Computed values

Within r²SCAN, layered hexagonal AlN [P63/mmc] (started as P63/mmc) is found to have a ΔEf of -1.49 eV per atom. In the lab, AlN (hexagonal, P63mc) shows a formation enthalpy of -318.6 kJ/mol.
Within PET-OMat-S (machine-learned potential), CaCdSn₂ [P4/mmm, No. 123] is found to have a V/N of 26.3 Å³/atom.
Within PBE, MgIn2S4 [Fd-3m] (remark: doubtful: it includes the strain energy of another functional's geometry) is found to have a ΔEf of -0.85 eV per atom.
Within GFN1-xTB (tight binding), B₂NP [P3m1, No. 156] is found to have a V/N of 9.0 Å³/atom.
Within PBE, ordered In₀.₅Al₀.₅P₀.₅Sb₀.₅ [Pmm2, No. 25] (shear strain of +3% between the [010] and [100] directions) is found to have a min. optical phonon freq. at Γ (imag. as negative) of 65.25 1/cm.
Within MACE-MPA-0+D3(BJ) (machine-learned potential), GaAlO3 [Cm] is found to have a ΔEf of -2.65 eV per atom.
Within PBE+D3(BJ), InGaAl2O6 [R3] (+2.4% biaxial strain in the (0001) plane, other dimensions held) is found to have a theoretical smallest direct gap of 2.661 eV.
Within HSE06@PBE, AlBN₂ [Pmc2₁, No. 26] is found to have a theoretical E_gap of 5.47 eV.
WMoSe6 [P4mm] was studied in PBE, where its V/N equals 34.2 Å³/atom.
ordered Ge₁.₅Si₁.₅N₄ [C2, No. 5] was studied in PBE (remark: doubtful), where its hole effective mass (harmonic mean over directions) equals 1.394 m_e.
MgFeCr₄O₈ [Imm2, No. 44] (-0.75% uniaxial strain parallel to [100]) was studied in SevenNet-0 (machine-learned potential) (remark: doubtful), where its elastic strain energy equals 0.193 meV per atom and its applied uniaxial stress (σ > 0 for tension) equals -0.749 GPa.
Within r²SCAN, ordered Cd₀.₅Zn₀.₅Ge₂O₅ [Amm2, No. 38] (remark: doubtful) is found to have a hole effective mass (harmonic mean over directions) of 1.306 m_e.
ordered Ga₀.₄Al₀.₆P [I4̄m2, No. 119] (at p = 3 GPa) was studied in PBE, where its volume change equals -3.406 %.
Within PBE, Y₂Al₃BN₆ [Cm, No. 8] (at p = 1.5 GPa) is found to have an average electron effective mass of 0.49 m_e.
Within PBE, ordered MgSn₀.₅Ge₀.₅O₃ [R3, No. 146] (-1% biaxial strain parallel to (112̄0)) (remark: doubtful) is found to have a hole effective mass (harmonic mean over directions) of 2.061 m_e.
Within PBEsol, BaCd₂P₂ [P3̄m1, No. 164] is found to have a theoretical E_gap of 0.54 eV. As measured, it has a band gap of 1.46 eV (powder, photoluminescence).